DFT-PBE run on Co2GeSi (P4/mmm), at 8 GPa finished: average volume per atom = 11 A^3/atom
DFT-r2SCAN run on SrCaGaTaO₆ (No. 82), biaxially strained by +3.6% in the (001) plane finished: E(ε) − E(0) = 24.45 meV per atom, mean in-plane stress σ_∥ (positive = tensile) = 8.785 GPa
PW91 run on TiFe (Pm-3m) finished: average volume per atom = 13 A^3/atom [expt.: volume 13.18 Å³/atom (diffraction)]
DFT-PBEsol run on TiAg (No. 129), in the unit cell of TiCu finished: electronic DOS in a window of about ±0.2 eV centered on the Fermi energy = 0.466 states/eV per atom, mean magnitude of the group velocity on the Fermi surface = 4.768 10⁵ m/s